How well do first-principles methods describe Hg(OH)F (P212121)?

### Volume
| source | value | notes |
|---|---|---|
| lab | 12.59 Å³/atom | diffraction |
| HSE06 | 13.5 Å³/atom | calculated |
| r2SCAN+rVV10 | 12.39 Å³/atom | calculated |
| r2SCAN+D4 | 12.59 Å³/atom | calculated |
| r2SCAN | 12.77 Å³/atom | calculated |